Na3Ag2Cl5 (space group Immm), (010) surface, 8.3 Å film
functional: PBE0+D3(BJ)
calculated band gap: 4.34 eV

Al2B2N3P (space group No. 187)
functional: rVV10
calculated band gap: 0.00 eV

Al2GaN3 (space group No. 36)
functional: HSE06@PBE
calculated band gap: 4.61 eV
measured: Al2GaN3 (alloy, P63mc): band gap 4.87 eV (film, optical transmittance and reflectance)

thortveitite-type zinc pyrophosphate
functional: PBE0
calculated band gap: 6.34 eV